| Crystal | Space group | Case | experiment | Theory | Result |
|---|---|---|---|---|---|
| Ba$_{3}$(AsO$_{4}$)$_{2}$ | No. 166 | - | - | HSE06 hybrid DFT | theoretical band gap E$_{g}$ 6.28 eV |
| copper manganese oxide (Cu$_{7}$Mn$_{11}$O$_{24}$) | No. 1 | - | - | r2SCAN+U+rVV10 | K$_{0}$ 167 GPa |
| yttrium zirconium molybdenum oxide (Y$_{2}$ZrMoO$_{8}$) | No. 82 | - | - | r2SCAN meta-GGA | crystal density 5.47 g cm⁻³; energy above the convex hull of competing phases 17 meV per atom; cohesive energy of the solid 6.85 eV per atom |
| barium bismuth oxide (Ba$_{5}$Bi$_{2}$O$_{2}$) | No. 12 | - | - | r2SCAN+rVV10 | theoretical band gap E$_{g}$ 1.21 eV |
| Mn-Fe-Ga compound Mn$_{3}$Fe$_{3}$Ga$_{2}$ | No. 115 | (113) face | - | r2SCAN meta-GGA | surface energy 1.84 J m⁻² |
| ErNbSi | I4/mmm | - | - | r2SCAN meta-GGA | formation energy per atom -0.69 eV per atom |
| Ge$_{7}$SiTe$_{8}$ | No. 225 | - | - | r2SCAN+rVV10 | modulus of rigidity (G) 48 GPa; Young's modulus (Y) 112 GPa |
| Na$_{2}$CN$_{2}$ | No. 12 | - | - | HSE06 hybrid DFT | theoretical direct gap E$_{g}$^dir 4.72 eV |
| SrLaNiRuO6 | Pc | - | - | r2SCAN meta-GGA | atomic volume 12.1 Å³/atom |
| aluminum antimonide (AlSb) | - | - | smallest direct gap = 2.3 eV (300 K), band gap = 1.6 eV (sphalerite, 298 K) | HSE06 hybrid DFT | theoretical direct gap E$_{g}$^dir 2.24 eV; bandgap calculated with spin–orbit coupling (SOC) 1.55 eV |
| Na$_{2}$HfSi$_{2}$O$_{7}$ | No. 2 | - | volume = 12.39 Å³/atom (293 K, diffraction) | r2SCAN meta-GGA | atomic volume 12.4 Å³/atom |
| Ca2PN3 | Cmce | - | - | r2SCAN meta-GGA | K$_{0}$ 130 GPa |
| La-Ni-Sn compound La$_{2}$NiSn$_{6}$ | No. 38 | - | - | r2SCAN meta-GGA | crystal density 7.25 g cm⁻³; energy above the convex hull of competing phases -1 meV per atom; cohesive energy of the solid 4.14 eV per atom; Fermi-level density of states 0.29 per eV per atom |
| magnesium titanium oxide (MgTi$_{2}$O$_{4}$) | No. 160 | - | - | r2SCAN+DMFT at 600 K with a fixed double counting | magnetic-ion contribution to the states at the poorer edge of the DMFT gap (0 if there is no gap or a wide band sets it) 0.00 % |
| magnesium mercury selenide (MgHgSe$_{2}$) | No. 31 | - | - | HSE06, with r2SCAN's spin-orbit correction | theoretical absorber band gap in the cell 1.31 eV |
| iron aluminum silicide (FeAlSi) | No. 70 | - | - | r2SCAN meta-GGA | atomic volume 13.1 Å³/atom |
| TiGe | Pnma | - | - | GGA-PBEsol | theoretical band gap E$_{g}$ 0.00 eV |
| Co-Al-Sn compound Co$_{3}$Al$_{2}$Sn$_{2}$ | No. 71 | (101) face | - | r2SCAN meta-GGA | surface energy 1.27 J m⁻² |
| Hg4TeS3 | Pmn21 | - | - | r2SCAN+rVV10 | theoretical band gap E$_{g}$ 0.00 eV |
| Ba4Nb2O9 | P321 | - | - | r2SCAN meta-GGA | atomic volume 17.3 Å³/atom |
| ZnIn2SnP4 | I-4 | (211) surface | - | r2SCAN meta-GGA | surface energy 0.88 J m⁻² |
| zirconium niobium carbide (ZrNb$_{2}$C$_{2}$) | No. 15 | - | - | r2SCAN+DMFT at 600 K with a fixed double counting | magnetic-ion contribution to the states at the poorer edge of the DMFT gap (0 if there is no gap or a wide band sets it) 0.00 % |
| Co3InC | Pm-3m | (111) surface | - | r2SCAN meta-GGA | workfunction 4.80 eV |
| Y4GeS3 | R-3m | temperature: 300 | - | Boltzmann equation in r2SCAN | ⟨Γ/ω⟩ (phonon BTE, r2SCAN, 300 K) 0.78 %; coherence fraction κ$_{C}$/(κ$_{P}$ + κ$_{C}$) at 300 K from r2SCAN BTE calculations 1.12 % |
| clinopyroxene CaCoSi$_{2}$O$_{6}$ | - | - | - | r2SCAN+U | K$_{0}$ 119 GPa |
| Co4Pt | I4/m | (100) surface | - | r2SCAN meta-GGA | workfunction 4.37 eV |
| Mo3Co3C | Fd-3m | - | - | r2SCAN meta-GGA | modulus of rigidity (G) 102 GPa; Young's modulus (Y) 268 GPa |
| chromium manganese silicide (CrMnSi$_{2}$) | No. 4 | - | - | r2SCAN meta-GGA | atomic volume 11.9 Å³/atom |
| manganese indium iodide (MnIn$_{2}$I$_{8}$) | No. 15 | - | - | r2SCAN+U+rVV10 | net spin moment 0.00 μ_B/atom |
| ZnAsP | I212121 | - | - | r2SCANh | atomic volume 19.9 Å³/atom |
| CeMn2SnO6 | R3 | - | - | r2SCAN+U | modulus of rigidity (G) 59 GPa; Young's modulus (Y) 157 GPa |
| lead tin telluride (Pb$_{3}$SnTe$_{4}$) | No. 221 | (110) face | - | r2SCAN+rVV10 | surface energy 0.41 J m⁻² |